At the GFN1-xTB (tight binding) level, Ga3In2N5 [R3m, no. 160] shows an elastic stiffness c44 of 36.76 GPa. According to SevenNet-0 (machine-learned potential), NbTiBa2O6 [P4/mmm, no. 123] has an elastic stiffness c44 of 82.00 GPa. At the PET-OMAD-S (machine-learned potential) level, In2CS [P3m1, no. 156] shows an elastic stiffness c44 of 20.95 GPa, a Poisson's ratio (Voigt–Reuss–Hill average) of 0.298, a longitudinal acoustic velocity (polycrystalline average) of 4.518 km s⁻¹, a transverse sound velocity v_t of the polycrystalline aggregate of 2.422 km s⁻¹ and a Debye temperature (elastic) of 293.6 K. At the SevenNet-l3i5 (machine-learned potential) level, β-Si3N4 (started as P63/m) shows an elastic stiffness c44 of 97.89 GPa. When it is measured, the C44 is 106 GPa (β, pressureless sintered polycrystal, single-crystal constants derived from X-ray elastic constants via Kröner model, X-ray diffraction). At the PBEsol level, alpha-Bi2Mg3 (remark: doubtful) shows an elastic stiffness c44 of 14.94 GPa, a Poisson's ratio (Voigt–Reuss–Hill average) of 0.320, a longitudinal acoustic velocity (polycrystalline average) of 3.198 km s⁻¹, a transverse sound velocity v_t of the polycrystalline aggregate of 1.646 km s⁻¹ and a Debye temperature (elastic) of 181.8 K. In the lab, Bi2Mg3 (P-3m1) shows a longitudinal speed of sound of 3.12 km/s (polycrystal, resonant ultrasound spectroscopy), a transverse speed of sound of 1.52 km/s and a Debye temperature of 175 K (single crystal, calorimetric, T^3 term of low-temperature heat capacity). According to SevenNet-0 (machine-learned potential), AlGaIn2Se6 [P-6m2, no. 187] has an elastic stiffness c44 of 17.93 GPa. At the r2SCAN level, InBNP [P3m1] shows an elastic stiffness c44 of 51.78 GPa. According to PBE, L21 CuNi2Sb has an elastic stiffness c44 of 76.33 GPa and a Poisson's ratio (Voigt–Reuss–Hill average) of 0.417. At the MACE-MPA-0 (machine-learned potential) level, CrNbCSi [R3m] shows an elastic stiffness c44 of 80.40 GPa, a Poisson's ratio (Voigt–Reuss–Hill average) of 0.315, a longitudinal acoustic velocity (polycrystalline average) of 6.468 km s⁻¹, a transverse sound velocity v_t of the polycrystalline aggregate of 3.362 km s⁻¹ and a Debye temperature (elastic) of 483.2 K. According to PBE+D3(BJ), SnSSe [P3m1] (on the lattice of GeSSe) has an elastic stiffness c44 of 16.53 GPa. According to PET-OMat-S (machine-learned potential), VHfN2 [P-6m2, no. 187] has an elastic stiffness c44 of 162.0 GPa, a Poisson's ratio (Voigt–Reuss–Hill average) of 0.219, a longitudinal acoustic velocity (polycrystalline average) of 7.251 km s⁻¹, a transverse sound velocity v_t of the polycrystalline aggregate of 4.351 km s⁻¹ and a Debye temperature (elastic) of 661.0 K. At the MACE-MPA-0 (machine-learned potential) level, Co6TaW [P-6m2, no. 187] shows an elastic stiffness c44 of 90.22 GPa. At the SevenNet-0 (machine-learned potential) level, Cu2MoTi [P4mm, no. 99] (remark: doubtful: it relaxed to a cell whose proportions differ from the given one's by over 8%) shows an elastic stiffness c44 of 51.76 GPa, a Poisson's ratio (Voigt–Reuss–Hill average) of 0.394, a longitudinal acoustic velocity (polycrystalline average) of 5.434 km s⁻¹, a transverse sound velocity v_t of the polycrystalline aggregate of 2.271 km s⁻¹ and a Debye temperature (elastic) of 318.0 K. According to PET-MAD-S 1.6 (machine-learned potential), ZnBeSeTe [P3m1, no. 156] has an elastic stiffness c44 of 28.08 GPa, a Poisson's ratio (Voigt–Reuss–Hill average) of 0.265, a longitudinal acoustic velocity (polycrystalline average) of 4.367 km s⁻¹, a transverse sound velocity v_t of the polycrystalline aggregate of 2.468 km s⁻¹ and a Debye temperature (elastic) of 287.9 K. According to PET-OMAD-S (machine-learned potential), Cd5SeTe4 [R3m, no. 160] has an elastic stiffness c44 of 11.94 GPa, a Poisson's ratio (Voigt–Reuss–Hill average) of 0.350, a longitudinal acoustic velocity (polycrystalline average) of 3.210 km s⁻¹, a transverse sound velocity v_t of the polycrystalline aggregate of 1.542 km s⁻¹ and a Debye temperature (elastic) of 161.0 K. At the PET-MAD-S 1.6 (machine-learned potential) level, InBSb2 [P3m1, no. 156] shows an elastic stiffness c44 of 27.30 GPa, a Poisson's ratio (Voigt–Reuss–Hill average) of 0.278, a H_V (empirical estimate) of 4.222 GPa, a longitudinal acoustic velocity (polycrystalline average) of 3.893 km s⁻¹, a transverse sound velocity v_t of the polycrystalline aggregate of 2.157 km s⁻¹ and a Debye temperature (elastic) of 243.1 K. At the PET-OMAD-S (machine-learned potential) level, TiB12C2 [R-3m, no. 166] shows an elastic stiffness c44 of 148.2 GPa, a Poisson's ratio (Voigt–Reuss–Hill average) of 0.194, a longitudinal acoustic velocity (polycrystalline average) of 12.04 km s⁻¹, a transverse sound velocity v_t of the polycrystalline aggregate of 7.417 km s⁻¹ and a Debye temperature (elastic) of 1237 K. At the SevenNet-0 (machine-learned potential) level, MgHg2S2Se [P3m1] shows an elastic stiffness c44 of 10.26 GPa. At the PET-OMat-S (machine-learned potential) level, CrLiSSe [R3m, no. 160] shows an elastic stiffness c44 of 19.88 GPa, a Poisson's ratio (Voigt–Reuss–Hill average) of 0.260, a longitudinal acoustic velocity (polycrystalline average) of 4.885 km s⁻¹, a transverse sound velocity v_t of the polycrystalline aggregate of 2.784 km s⁻¹ and a Debye temperature (elastic) of 356.6 K. According to SevenNet-l3i5 (machine-learned potential), Sc2AlN3 [R3] has an elastic stiffness c44 of 106.5 GPa, a Poisson's ratio (Voigt–Reuss–Hill average) of 0.326, a longitudinal acoustic velocity (polycrystalline average) of 8.237 km s⁻¹, a transverse sound velocity v_t of the polycrystalline aggregate of 4.188 km s⁻¹ and a Debye temperature (elastic) of 599.4 K. According to rVV10, Fe [Fm-3m, no. 225] (remark: doubtful) has an elastic stiffness c44 of 243.5 GPa, a Poisson's ratio (Voigt–Reuss–Hill average) of 0.252, a longitudinal acoustic velocity (polycrystalline average) of 7.609 km s⁻¹, a transverse sound velocity v_t of the polycrystalline aggregate of 4.383 km s⁻¹ and a Debye temperature (elastic) of 665.8 K. As measured, Fe (Im-3m) has a longitudinal speed of sound of 5.85 km/s (polycrystal, 293 K). As measured, Fe (phase not stated) has a transverse speed of sound of 3240 m/s (polycrystal, 293 K, isotropic, unbounded solid). As measured, Fe (α, Im-3m) has a Debye temperature of 470 K. As measured, Fe (α, bcc, Im-3m) has a Poisson's ratio of 0.28. According to SevenNet-0 (machine-learned potential), Hf4CN2 [I4/mmm] has an elastic stiffness c44 of 69.46 GPa. At the SevenNet-0 (machine-learned potential) level, NbRuSr2O6 [P4/mmm, no. 123] shows an elastic stiffness c44 of 51.47 GPa. At the r2SCAN level, fcc Rh shows an elastic stiffness c44 of 194.5 GPa. As measured, Rh (Fm-3m) has a C44 of 184.1 GPa (single crystal, 300 K).